Computed values

Crystal  Space group  System  Theory  Remark  Atomic volume [Å3/atom]  measured
AuBiCa$_{2}$  Fm$\bar{3}$m, No. 225  biaxially strained by -2.25% in the (001) plane  r²SCANh  -  26.3  -
ordered Ba$_{0.75}$Ca$_{0.25}$Te  Cmmm, No. 65  biaxially strained by -1% in the (001) plane  DFT (LDA)  -  37.5  -
wurtzite MgSe  P6$_{3}$mc, No. 186  -  PET-OMat-S+D3(BJ) (machine-learned potential)  -  25.9  -
S$_{4}$TaW$_{2}$  C2/m, No. 12  -  DFT-HSE06  -  16.3  -
Be$_{2}$Ru  P6$_{3}$/mmc, No. 194  -  DFT-r2SCAN  -  9.5  -
Al$_{2}$As$_{5}$Ga$_{4}$Sb  P3m1, No. 156  -  DFT-PBEsol  -  23.7  -
CaMgS$_{3}$Sr  C2/c, No. 15  -  r²SCAN+SOC  -  22.8  -
Fe$_{2}$Ge$_{2}$LaSi$_{4}$Y  Amm2, No. 38  -  SevenNet-l3i5 (machine-learned potential)  -  17.1  -
CaWO4  I41/a  at 6 GPa  PET-OMat-S (machine-learned potential)  -  12.7  CaWO4 (I41/a) at ambient pressure: volume 13.02 Å³/atom (298 K, diffraction)
Al$_{2}$Ni  Fm$\bar{3}$m, No. 225  -  DFT-PBEsol  -  14.9  -
ordered CdI$_{1.5}$Cl$_{1.5}$  C2, No. 5  biaxially strained by +1% in the (001) plane  PET-OMAD-S (machine-learned potential)  -  41.8  -
Zn3Al  C2/m  -1% biaxial strain in the (010) plane  optB88-vdW  doubtful: the k-mesh, or the interpolation on it, may be too coarse  15.2  -